Calculated properties

HSE12 gives Sc3S2 (No. 166) (+2.25% shear strain between [11-20] and [0001]) an electronic DOS in a window of about ±0.2 eV centered on the Fermi energy of 0.476 states/eV per atom, a total energy per atom referenced to zero strain of 1.942 meV atom⁻¹ and a σ_shear of 1.416 GPa.

r2SCAN predicts that Ti2Al5 (C2/m) has an electronic DOS in a window of about ±0.2 eV centered on the Fermi energy of 0.583 states/eV per atom.

PBEsol gives W2V3 (No. 69) (on the lattice of Ta2V3) an electronic DOS in a window of about ±0.2 eV centered on the Fermi energy of 1.083 states/eV per atom.

optB88-vdW predicts that Mn2Ge2STe3 (No. 160) (remark: not the ground state; doubtful) has an electronic DOS in a window of about ±0.2 eV centered on the Fermi energy of 0.270 states/eV per atom.

PBEsol predicts that FeB2 (No. 59) has an electronic DOS in a window of about ±0.2 eV centered on the Fermi energy of 0.292 states/eV per atom.

WC gives MgCd2Sn (No. 123) (on the lattice of MgAg2Sn) an electronic DOS in a window of about ±0.2 eV centered on the Fermi energy of 0.341 states/eV per atom and a ⟨vF⟩ of 12.21 10⁵ m/s.

WC predicts that TaAg2Al3 (No. 99) has an electronic DOS in a window of about ±0.2 eV centered on the Fermi energy of 0.441 states/eV per atom.

MS-B86bl predicts that PrIrSi (No. 129) (remark: 4f moments left out) has an electronic DOS in a window of about ±0.2 eV centered on the Fermi energy of 0.513 states/eV per atom, a spin polarisation near the Fermi level of 49.98 % and a maximum site-projected spin moment of 0.057 Bohr magnetons.

BLYP predicts that CaCu4In (No. 216) has an electronic DOS in a window of about ±0.2 eV centered on the Fermi energy of 0.476 states/eV per atom.

LAK gives Cu3Au-type CrPt3 an electronic DOS in a window of about ±0.2 eV centered on the Fermi energy of 1.322 states/eV per atom, a spin polarisation near the Fermi level of 49.14 % and a maximum site-projected spin moment of 3.266 Bohr magnetons. Experiment gives CrPt3 (Pm-3m) an ordered moment of 2.88 μB (for Cr, polarized neutron diffraction).

HSE06 gives ScPd2Ga2 (No. 164) an electronic DOS in a window of about ±0.2 eV centered on the Fermi energy of 0.252 states/eV per atom.

HSE06 gives Pt2Au3 (R-3m) an electronic DOS in a window of about ±0.2 eV centered on the Fermi energy of 0.347 states/eV per atom.